{"formula": "gray As", "sg": "R-3m", "xc": "PBEsol", "incompressibility [GPa]": 57, "measured": "bulk modulus = 63.1 GPa (298 K)"}
{"formula": "rhombohedral calcium copper phosphide CaCu4P2", "sg": "R-3m", "xc": "LDA", "N(E) within ~0.2 eV of EF [states/eV per atom]": 0.208}
{"formula": "hexagonal NiCo2SiGe", "sg": "P-6m2", "xc": "r2SCAN", "a-axis lattice constant [Å]": 3.753, "c [Å]": 4.920, "density [g/cm^3]": 7.670, "nearest-neighbor distance averaged over all atoms [Å]": 2.333, "shortest Ge nearest-neighbour distance [Å]": 2.460, "longest Ge bond length in the first coordination shell [Å]": 2.486}
{"formula": "GaTaO4", "sg": "C2/m", "xc": "r2SCAN", "average Ga-site bond length (6 nearest neighbors) [Å]": 1.991}
{"formula": "orthorhombic niobium vanadium carbide NbV2C", "sg": "Cmcm", "xc": "PBEsol", "incompressibility [GPa]": 262}
{"formula": "1T-titanium disulfide", "case": "+3.38% shear strain between [11-20] and [1-100]", "xc": "r²SCAN+D3(BJ)", "minimum optical phonon frequency ω_min at the Γ point (imaginary modes negative) [1/cm]": 135.7}
{"formula": "hexagonal tungsten", "sg": "P6/mmm", "xc": "r2SCAN", "density [g/cm^3]": 18.75, "nearest-neighbor distance averaged over all atoms [Å]": 2.584, "a-axis lattice constant [Å]": 4.672, "c [Å]": 2.584, "W-site bond distance averaged over the first neighbor shell [Å]": 2.874, "measured": "W (Im-3m): density = 19.3 g/cm³ (bulk)"}
{"formula": "tetragonal CuIn2AsTe2", "sg": "I-4m2", "xc": "HSE06", "formation energy from the elements [eV/atom]": -0.41}
{"formula": "monoclinic rubidium gold lithium selenide Rb2AuLiSe2", "sg": "C2/m", "xc": "PET-OMAD-S (machine-learned potential)", "V/N [Å^3/atom]": 34.0}
{"formula": "tetragonal CuAl3P2Se2", "sg": "P-4m2", "xc": "r²SCAN+D3(BJ)-ATM", "harmonic mean of the directional hole effective masses [m_e]": 0.665}
{"formula": "orthorhombic Ta2NbCN2", "sg": "Ama2", "case": "on the lattice of Ta2VCN2", "xc": "r2SCAN", "λep": 0.334, "electron mean free path (EMFP) at 300 K [nm]": 9.430}
{"formula": "monoclinic PdPt2Sn4 intermetallic", "sg": "Cm", "xc": "AM05", "remark": "doubtful: it includes the strain energy of another functional's geometry", "energy of mixing ΔE_mix (reference states: Pd3Sn4 and Pt3Sn4, both in space group C2/m) [meV atom⁻¹]": -12.37}
{"formula": "tetragonal Y2AuIn intermetallic", "sg": "P4/mmm", "xc": "r²SCAN+rVV10+SOC", "N(E) within ~0.2 eV of EF [states/eV per atom]": 0.518}
{"formula": "cubic barium disilicide", "sg": "P4332", "case": "+1% biaxial strain in the (111) plane", "xc": "LDA", "remark": "without LO-TO splitting", "highest-frequency Γ mode without LO–TO splitting [1/cm]": 371, "measured": "BaSi2 (orthorhombic, Pnma): highest zone-centre phonon = 486 cm⁻¹ (film, Raman microscopy)"}
{"formula": "monoclinic Zr6Al3CN2", "sg": "C2/m", "xc": "r2SCAN", "remark": "without LO-TO splitting", "highest-frequency Γ mode without LO–TO splitting [1/cm]": 594}
{"formula": "tetragonal tantalum molybdenum vanadium carbide Ta3MoV2C6", "sg": "P4mm", "xc": "r2SCAN", "N(E) within ~0.4 eV of EF [states/eV per atom]": 0.466}
{"formula": "LuScSi2O7", "sg": "C2", "xc": "MACE-MPA-0 (machine-learned potential)", "shear modulus (VRH average) [GPa]": 69.95, "Young's modulus (Voigt–Reuss–Hill average) [GPa]": 182.1, "Poisson's ratio (Hill)": 0.301, "longitudinal acoustic velocity (polycrystalline average) [km/s]": 7.176, "polycrystalline transverse sound velocity [km/s]": 3.826, "Debye characteristic temperature from elastic data [K]": 551.9}
{"formula": "rhombohedral In5As2Sb3", "sg": "R3m", "case": "-0.75% biaxial strain in the (11-20) plane", "xc": "PBEsol", "remark": "without LO-TO splitting", "highest-frequency Γ mode without LO–TO splitting [1/cm]": 208}
{"formula": "monoclinic barium silver gold antimonide Ba2AgAuSb2", "sg": "Pc", "case": "-0.5% uniaxial strain along [100]", "xc": "SevenNet-0 (machine-learned potential)", "minimum optical phonon frequency ω_min at the Γ point (imaginary modes negative) [1/cm]": 29.30}
{"formula": "tetragonal Pb2CGe", "sg": "P-4m2", "xc": "PET-OMat-S (machine-learned potential)", "remark": "without LO-TO splitting", "highest-frequency Γ mode without LO–TO splitting [1/cm]": 419}
{"formula": "orthorhombic dicobalt carbide", "sg": "Pnnm", "case": "-0.75% biaxial strain in the (001) plane", "xc": "PBEsol", "minimum optical phonon frequency ω_min at the Γ point (imaginary modes negative) [1/cm]": 152.5}
{"formula": "InCu2Sn4", "sg": "R-3m", "case": "+2% biaxial strain in the (11-20) plane, other dimensions held", "xc": "r2SCAN", "nearest-neighbor distance averaged over all atoms [Å]": 2.779, "shortest In nearest-neighbour distance [Å]": 2.856, "longest In bond length in the first coordination shell [Å]": 3.184}
{"formula": "hexagonal lutetium indium sulfide LuInS2", "sg": "P63/mmc", "xc": "mBEEF", "electron effective mass m* [m_e]": 0.39}
{"formula": "orthorhombic CaMgInZn2 intermetallic", "sg": "F222", "xc": "PBEsol", "N(E) within ~0.4 eV of EF [states/eV per atom]": 0.469, "maximum phonon frequency at Γ (simulation cell) [1/cm]": 256.7, "energy of mixing ΔE_mix (reference states: CaMg2Zn2 and CaIn2Zn2, both in space group I4/mmm) [meV atom⁻¹]": -36.57}
{"formula": "hexagonal ZnIn intermetallic", "sg": "P63/mmc", "xc": "r2SCAN", "V/N [Å^3/atom]": 21.1}
{"formula": "Hg3Zn2Te5", "sg": "I-4m2", "case": "-2.4% uniaxial strain along [001]", "xc": "PET-OMAD-S+D3(BJ) (machine-learned potential)", "V/N [Å^3/atom]": 30.5}
{"formula": "trigonal InGa2N2As", "sg": "P3m1", "case": "+1.2% biaxial strain in the (10-10) plane", "xc": "HISS", "N(E) within ~0.2 eV of EF [states/eV per atom]": 0.053, "strain energy per atom [meV atom⁻¹]": 3.673, "half-trace of the in-plane stress tensor (compression negative) [GPa]": 2.842}
{"formula": "BaSeI", "sg": "Immm", "xc": "PET-MAD-S 1.6 (machine-learned potential)", "minimum optical phonon frequency ω_min at the Γ point (imaginary modes negative) [1/cm]": 40.66}
{"formula": "monoclinic Cs2Na3LiAsP", "sg": "Pm", "xc": "HSE06", "formation energy from the elements [eV/atom]": -0.41}
{"formula": "ScInAl2O6", "sg": "P-3m1", "xc": "PBEsol", "ε(0)": 13.5}
{"formula": "tetragonal strontium aluminum telluride SrAl2Te4", "sg": "P4/nbm", "case": "-3% biaxial strain in the (110) plane", "xc": "MN15", "calculated direct gap Eg,dir [eV]": 3.325}
{"formula": "hexagonal Hf4AsGeN2", "sg": "P-6m2", "xc": "MACE-MPA-0 (machine-learned potential)", "minimum optical phonon frequency ω_min at the Γ point (imaginary modes negative) [1/cm]": 54.31}